DFT results

Task: estimate the DFT-PBE result for half-Heusler TiFeSb.
Answer: V/N 17.7 Å³ per atom

Task: estimate the DFT-HSE06 result for CuSiB$_6$S$_2$ in P$\bar{1}$.
Answer: calculated electronic band gap 1.66 eV

Task: estimate the DFT-HSE06 result for FeOCl-type TiNBr.
Answer: calculated electronic band gap 1.57 eV

Task: estimate the DD-r2SCANH with spin-orbit coupling result for perovskite LuGaO$_3$.
Answer: DD-r²SCANH direct–fundamental gap difference E$_g$,dir − E$_g$ 0.00 eV

Q: What does r2SCAN+rVV10 give for FeIClF in P4$_2$mc?
A: The V/N is 22.9 Å³ per atom.

Task: estimate the r2SCAN+D4 result for Pt$_2$BrCl$_3$ in P1.
Answer: V/N 24.2 Å³ per atom

Task: estimate the DFT-r2SCAN result for HfW$_2$O$_6$ in P4$_2$/mnm.
Answer: ρ$_{calc}$ 10.19 g/cc, energy above the lowest-energy combination of other phases 171 meV per atom and E$_{coh}$ 6.87 eV atom⁻¹

Task: estimate the DFT-PBE result for Na$_2$BeCl$_4$ in Fd$\bar{3}$m.
Answer: total magnetic moment per atom 0.00 μB/atom

Task: estimate the r2SCAN+U result for CoF4 in R-3.
Answer: calculated electronic band gap 1.70 eV

Task: estimate the DFT-r2SCAN result for vacancy-ordered double perovskite cesium titanium iodide (temperature: 300, carriers: electrons, doping: 19).
Answer: AMSET-calculated n-type mobility at room temperature along the axis with the second-highest mobility 2 cm²/(V s), polar optical phonon (POP) fraction of intrinsic electron scattering at room temperature 100 %, 1/τ$_{POP}$ (electrons, pure crystal, 300 K) 449.6 per ps, AMSET-calculated mobility at room temperature for an electron concentration of 10¹⁹ cm⁻³ 3 cm²/(V s), electrical conductivity at an electron concentration of 10¹⁹ cm⁻³ and 300 K (AMSET) 5.00 S/cm and peak dimensionless figure of merit for electron carriers at room temperature with an assumed phonon thermal conductivity κ$_{ph}$ 0.35

Q: What does DFT-r2SCAN give for RbCoF$_4$ in P4/mmm?
A: The total magnetic moment per atom is 0.00 μB/atom.

Task: estimate the r2SCAN+rVV10 result for Li$_3$AgTe$_2$ in Pn$\bar{3}$m.
Answer: ρ$_{calc}$ 4.56 g/cc, energy above the lowest-energy combination of other phases 18 meV per atom and E$_{coh}$ 3.06 eV atom⁻¹

Q: What does DFT-r2SCAN give for ZnBe$_2$N$_2$ in Pnma?
A: The E$_{form}$ is -0.74 eV atom⁻¹.

Task: estimate the r2SCAN+U result for BaNa2NiO4 in No. 121.
Answer: ρ$_{calc}$ 4.39 g/cc and energy above the lowest-energy combination of other phases 100 meV per atom

Task: estimate the DFT-r2SCAN result for Th$_2$OsSi$_3$ in P6/mmm.
Answer: shear modulus μ 77 GPa and tensile modulus 194 GPa

Q: What does HSEsol give for Na$_2$PdSb$_2$ in Cmcm?
A: The E$_{form}$ is -0.49 eV atom⁻¹.

Q: What does DFT-PBE give for Rb2Mn3Se4 in Ibam?
A: The V/N is 27.6 Å³ per atom.

Q: What does r2SCAN+U give for perovskite InCrO$_3$?
A: The ρ$_{calc}$ is 6.78 g/cc and the energy above the lowest-energy combination of other phases is 39 meV per atom.

Task: estimate the r2SCAN+rVV10 result for KTaSe$_3$ in Pnma.
Answer: E$_{form}$ -1.09 eV atom⁻¹

Task: estimate the DFT-HSE06 result for RbAu$_3$S$_2$ in P$\bar{3}$m1.
Answer: calculated electronic band gap 2.94 eV

Experimentally, Fe(SCN)2 (C2/m) has a band gap of 3.2 eV (powder, diffuse reflectance).
Q: What does r2SCAN+rVV10 give for Fe(SCN)$_2$ in C2/m?
A: The calculated electronic band gap is 0.76 eV.

Task: estimate the r2SCANh result for Al$_2$AsP in I$\bar{4}$2d.
Answer: total magnetic moment per atom 0.00 μB/atom

Q: What does DFT-r2SCAN give for Mg$_2$SiS$_4$ in Pnma?
A: The ρ$_{calc}$ is 2.03 g/cc, the energy above the lowest-energy combination of other phases is 105 meV per atom and the E$_{coh}$ is 4.07 eV atom⁻¹.

Task: estimate the r2SCAN0 result for CsLiMoO$_4$ in F$\bar{4}$3m.
Answer: total magnetic moment per atom 0.00 μB/atom